Relaxed structures from a DFT study of interstitial Zn in PbSe (Fm-3m)

They can include metastable forms and reference structures, such as a clean host or a free molecule. Learned potentials proposed many of the starting structures, and made any amorphous part.

A periodic cell (Pb27Se27Zn, charge +2), relaxed in HSE06:
55
Lattice="9.2109 0 -9.2109 0 9.2109 -9.2109 9.2109 9.2109 0" pbc="T T T"
Pb 15.349 18.408 -15.354
Se 9.203 9.204 -15.345
Se 12.367 12.404 -15.267
Se 15.283 15.234 -15.284
Zn 13.819 13.856 -13.811
Se 15.269 12.399 -12.363
Se 9.267 6.139 -12.284
Se 12.287 9.119 -12.286
Pb 9.217 9.212 -12.283
Pb 15.358 9.216 -12.276
Se 6.153 9.301 -12.27
Se 9.16 12.282 -12.281
Se 12.351 15.235 -12.348
Pb 9.203 15.354 -12.267
Pb 12.28 18.409 -12.284
Pb 6.373 6.38 -12.052
Pb 12.069 12.049 -12.075
Se 12.287 6.137 -9.265
Se 6.141 12.282 -9.263
Pb 9.213 0.006 -9.21
Pb 6.143 3.058 -9.2
Se 9.21 3.078 -9.212
Se 6.138 6.138 -9.158
Pb 9.211 6.128 -9.21
Se 3.078 9.204 -9.22
Pb 6.139 9.211 -9.206
Se 9.212 9.201 -9.211
Pb 12.28 9.208 -9.216
Se 15.35 9.206 -9.204
Pb 9.21 12.27 -9.212
Se 12.281 12.28 -9.161
Se 9.212 15.349 -9.213
Pb 6.157 15.353 -9.22
Pb 12.264 15.351 -9.204
Pb 12.05 6.37 -6.372
Pb 6.348 12.05 -6.35
Se 6.167 3.014 -6.166
Se 3.046 6.195 -6.165
Se 12.271 9.299 -6.152
Pb 9.217 15.349 -6.158
Pb 3.08 3.097 -6.13
Pb 9.197 3.058 -6.145
Pb 6.127 6.112 -6.129
Se 9.157 6.137 -6.137
Se 6.136 9.117 -6.136
Pb 3.063 9.21 -6.148
Pb 9.205 9.207 -6.144
Se 9.263 12.279 -6.143
Pb 0.01 3.059 -3.07
Pb 6.129 3.1 -3.083
Pb 3.083 6.113 -3.085
Se 9.219 9.206 -3.074
Se 3.046 3.016 -3.046
Se 6.167 6.195 -3.046
Pb 3.067 3.059 -0.014

A periodic cell (Pb27Se27Zn, charge +1, net moment 1 μB), relaxed in HSE06:
55
Lattice="9.2109 0 -9.2109 0 9.2109 -9.2109 9.2109 9.2109 0" pbc="T T T"
Pb 15.348 18.388 -15.36
Se 9.207 9.223 -15.342
Se 12.372 12.39 -15.263
Se 15.317 15.232 -15.317
Zn 13.827 13.91 -13.805
Se 15.266 12.381 -12.367
Se 9.273 6.138 -12.288
Se 12.288 9.124 -12.283
Pb 9.213 9.201 -12.283
Se 6.147 9.301 -12.276
Se 9.154 12.266 -12.279
Se 12.316 15.232 -12.315
Pb 9.219 15.358 -12.269
Pb 12.273 18.388 -12.286
Pb 12.074 12.061 -12.078
Pb 6.399 6.37 -12.023
Se 12.287 6.138 -9.272
Se 6.143 12.267 -9.268
Pb 6.147 3.067 -9.198
Se 9.212 3.078 -9.212
Se 6.135 6.139 -9.152
Pb 9.209 6.146 -9.212
Se 3.08 9.224 -9.215
Pb 6.14 9.2 -9.21
Se 9.216 9.233 -9.208
Pb 12.279 9.2 -9.218
Se 15.349 9.227 -9.209
Pb 9.213 12.282 -9.21
Se 12.277 12.264 -9.157
Pb 6.154 15.358 -9.205
Se 9.213 15.355 -9.211
Pb 12.27 15.354 -9.218
Pb 12.028 6.358 -6.393
Pb 6.347 12.062 -6.347
Se 6.163 2.994 -6.161
Se 3.05 6.183 -6.161
Pb 9.204 15.354 -6.153
Pb 3.09 3.108 -6.122
Pb 9.195 3.066 -6.144
Pb 6.11 6.101 -6.114
Se 9.149 6.136 -6.136
Se 6.138 9.124 -6.135
Pb 3.062 9.198 -6.148
Pb 9.204 9.199 -6.145
Se 12.274 9.299 -6.15
Se 9.268 12.263 -6.145
Pb 0.013 3.066 -3.065
Pb 6.122 3.111 -3.09
Pb 3.099 6.101 -3.103
Se 6.161 6.186 -3.053
Pb 6.141 9.207 -3.069
Se 9.214 9.226 -3.074
Se 3.049 2.995 -3.049
Pb 3.069 3.067 -0.016
Pb 9.208 9.211 -0.002

A periodic cell (Pb27Se27Zn), relaxed in HSE06:
55
Lattice="9.2109 0 -9.2109 0 9.2109 -9.2109 9.2109 9.2109 0" pbc="T T T"
Pb 9.283 9.282 -18.365
Se 9.174 9.196 -15.35
Se 12.217 12.337 -15.422
Pb 15.304 12.258 -15.355
Se 15.357 15.368 -15.37
Pb 12.311 9.259 -15.333
Pb 15.341 18.406 -15.338
Pb 9.226 6.199 -15.22
Se 9.198 6.117 -12.262
Pb 9.264 9.129 -12.322
Se 6.126 9.188 -12.308
Se 12.271 9.185 -12.324
Se 9.195 12.221 -12.27
Pb 12.29 12.257 -12.336
Se 15.333 12.255 -12.31
Pb 15.347 15.322 -12.3
Se 12.275 15.368 -12.287
Pb 12.308 18.407 -12.306
Pb 9.207 3.032 -12.166
Pb 9.222 15.323 -12.233
Zn 8.406 11.546 -10.027
Se 12.602 12.26 -9.426
Se 3.085 9.197 -9.259
Pb 6.272 3.03 -9.226
Se 6.172 6.116 -9.235
Pb 3.213 6.199 -9.21
Pb 9.271 6.173 -9.165
Se 12.295 6.188 -9.219
Pb 6.112 9.128 -9.17
Se 15.377 9.147 -9.238
Pb 12.352 9.236 -9.222
Se 9.202 9.276 -9.234
Se 6.165 12.221 -9.238
Pb 6.199 15.321 -9.213
Se 9.193 15.558 -9.237
Se 9.309 3.143 -9.128
Pb 10.01 12.915 -8.426
Se 6.097 3.077 -6.184
Se 6.109 9.186 -6.162
Se 12.236 9.276 -6.195
Pb 9.202 3.097 -6.127
Pb 3.12 3.173 -6.104
Pb 6.168 6.156 -6.116
Se 9.214 6.187 -6.141
Pb 12.291 6.171 -6.144
Se 3.098 6.259 -6.125
Pb 9.212 9.235 -6.083
Se 9.002 12.261 -5.837
Pb 6.033 3.06 -3.192
Se 3.039 3.077 -3.123
Se 6.132 6.126 -3.09
Pb 3.108 6.157 -3.057
Se 9.197 9.148 -3.056
Pb 6.176 9.205 -3.047
Pb 3.096 3.099 -0.019

A periodic cell (Pb27Se27Zn, charge +2), relaxed in DD-RSH-CAM:
55
Lattice="9.2109 0 -9.2109 0 9.2109 -9.2109 9.2109 9.2109 0" pbc="T T T"
Pb 15.349 18.406 -15.354
Se 9.203 9.203 -15.345
Se 12.356 12.394 -15.278
Se 15.297 15.244 -15.298
Zn 13.82 13.858 -13.811
Se 15.28 12.389 -12.352
Se 9.271 6.138 -12.285
Se 12.289 9.113 -12.287
Pb 9.217 9.212 -12.283
Pb 15.36 9.218 -12.274
Se 6.152 9.306 -12.271
Se 9.157 12.283 -12.282
Se 12.337 15.245 -12.335
Pb 9.204 15.354 -12.266
Pb 12.28 18.407 -12.284
Pb 6.374 6.382 -12.051
Pb 12.07 12.048 -12.076
Se 12.288 6.136 -9.269
Se 6.14 12.284 -9.265
Pb 9.213 0.007 -9.21
Pb 6.144 3.057 -9.201
Se 9.21 3.078 -9.212
Se 6.137 6.137 -9.154
Pb 9.211 6.127 -9.21
Se 3.078 9.203 -9.22
Pb 6.138 9.211 -9.205
Se 9.212 9.2 -9.211
Pb 12.28 9.209 -9.216
Se 15.35 9.205 -9.204
Pb 9.21 12.271 -9.212
Se 12.281 12.281 -9.159
Se 9.212 15.349 -9.213
Pb 6.158 15.354 -9.22
Pb 12.263 15.352 -9.204
Pb 12.049 6.372 -6.372
Pb 6.347 12.049 -6.349
Se 6.166 3.013 -6.165
Se 3.047 6.196 -6.164
Se 12.271 9.303 -6.152
Pb 9.216 15.35 -6.159
Pb 3.083 3.101 -6.128
Pb 9.197 3.057 -6.146
Pb 6.125 6.108 -6.126
Se 9.153 6.135 -6.135
Se 6.135 9.112 -6.135
Pb 3.062 9.212 -6.149
Pb 9.204 9.207 -6.143
Se 9.266 12.28 -6.143
Pb 0.01 3.058 -3.069
Pb 6.127 3.104 -3.085
Pb 3.086 6.109 -3.088
Se 9.22 9.205 -3.074
Se 3.047 3.015 -3.047
Se 6.167 6.196 -3.047
Pb 3.066 3.058 -0.014

A periodic cell (Pb27Se27Zn, charge +1, net moment 1 μB), relaxed in DD-RSH-CAM:
55
Lattice="9.2109 0 -9.2109 0 9.2109 -9.2109 9.2109 9.2109 0" pbc="T T T"
Pb 15.348 18.389 -15.36
Se 9.206 9.221 -15.343
Se 12.36 12.381 -15.274
Se 15.328 15.241 -15.327
Zn 13.826 13.91 -13.806
Se 15.277 12.373 -12.356
Se 9.277 6.137 -12.289
Se 12.289 9.118 -12.285
Pb 9.214 9.202 -12.283
Se 6.146 9.305 -12.276
Se 9.151 12.269 -12.28
Se 12.306 15.242 -12.304
Pb 9.215 15.358 -12.269
Pb 12.273 18.388 -12.287
Pb 12.073 12.057 -12.077
Pb 6.401 6.374 -12.021
Se 12.288 6.137 -9.277
Se 6.142 12.27 -9.271
Pb 6.148 3.066 -9.197
Se 9.212 3.079 -9.212
Pb 9.209 6.146 -9.212
Se 3.079 9.222 -9.216
Pb 6.14 9.201 -9.209
Se 9.216 9.232 -9.208
Pb 12.279 9.201 -9.219
Se 15.349 9.225 -9.208
Pb 18.419 9.213 -9.213
Pb 9.213 12.281 -9.21
Se 12.278 12.267 -9.154
Pb 6.154 15.359 -9.208
Se 9.213 15.354 -9.211
Pb 12.27 15.355 -9.215
Se 6.134 6.137 -9.147
Pb 12.027 6.361 -6.395
Pb 6.347 12.059 -6.347
Se 6.162 2.995 -6.16
Se 3.051 6.183 -6.16
Se 12.273 9.303 -6.15
Pb 9.207 15.355 -6.154
Pb 3.092 3.11 -6.12
Pb 9.195 3.064 -6.145
Pb 6.109 6.098 -6.113
Se 9.145 6.135 -6.134
Se 6.136 9.118 -6.133
Pb 3.061 9.199 -6.149
Pb 9.203 9.2 -6.145
Se 9.271 12.265 -6.145
Se 3.05 2.996 -3.05
Pb 0.013 3.065 -3.064
Pb 6.12 3.113 -3.092
Pb 3.1 6.098 -3.104
Se 6.16 6.186 -3.054
Pb 6.142 9.209 -3.068
Se 9.215 9.224 -3.074
Pb 3.067 3.065 -0.016

A periodic cell (Pb27Se27Zn), relaxed in DD-RSH-CAM:
55
Lattice="9.2109 0 -9.2109 0 9.2109 -9.2109 9.2109 9.2109 0" pbc="T T T"
Pb 9.281 9.285 -18.367
Se 12.221 12.338 -15.417
Pb 15.302 12.261 -15.357
Se 15.357 15.368 -15.371
Se 9.178 9.2 -15.349
Pb 12.31 9.261 -15.334
Pb 15.342 18.407 -15.34
Pb 9.223 6.202 -15.222
Se 9.198 6.115 -12.257
Pb 9.267 9.125 -12.324
Se 6.13 9.189 -12.303
Se 12.273 9.185 -12.323
Se 9.201 12.226 -12.288
Pb 12.287 12.259 -12.338
Se 15.329 12.256 -12.313
Pb 15.347 15.321 -12.301
Se 12.275 15.368 -12.287
Pb 12.307 18.407 -12.305
Pb 9.207 3.031 -12.164
Pb 9.221 15.32 -12.235
Zn 8.384 11.523 -10.049
Se 12.598 12.265 -9.415
Se 3.086 9.201 -9.256
Pb 6.274 3.028 -9.226
Se 6.178 6.114 -9.235
Pb 3.21 6.201 -9.212
Pb 9.272 6.176 -9.164
Se 12.301 6.191 -9.218
Pb 6.111 9.124 -9.166
Se 15.378 9.145 -9.236
Pb 12.35 9.235 -9.223
Se 9.21 9.261 -9.226
Se 6.146 12.226 -9.233
Pb 6.196 15.319 -9.213
Se 9.197 15.561 -9.232
Se 9.306 3.144 -9.131
Pb 10.002 12.91 -8.435
Se 6.103 3.076 -6.184
Se 6.111 9.186 -6.161
Se 12.238 9.275 -6.193
Pb 9.204 3.099 -6.124
Pb 3.125 3.165 -6.099
Pb 6.169 6.156 -6.117
Se 9.215 6.19 -6.136
Pb 12.292 6.173 -6.144
Se 3.097 6.258 -6.125
Pb 9.211 9.235 -6.086
Se 9.014 12.266 -5.842
Pb 6.033 3.064 -3.193
Se 3.039 3.076 -3.117
Se 6.132 6.128 -3.089
Pb 3.106 6.157 -3.056
Se 9.2 9.146 -3.055
Pb 6.173 9.204 -3.05
Pb 3.099 3.102 -0.017
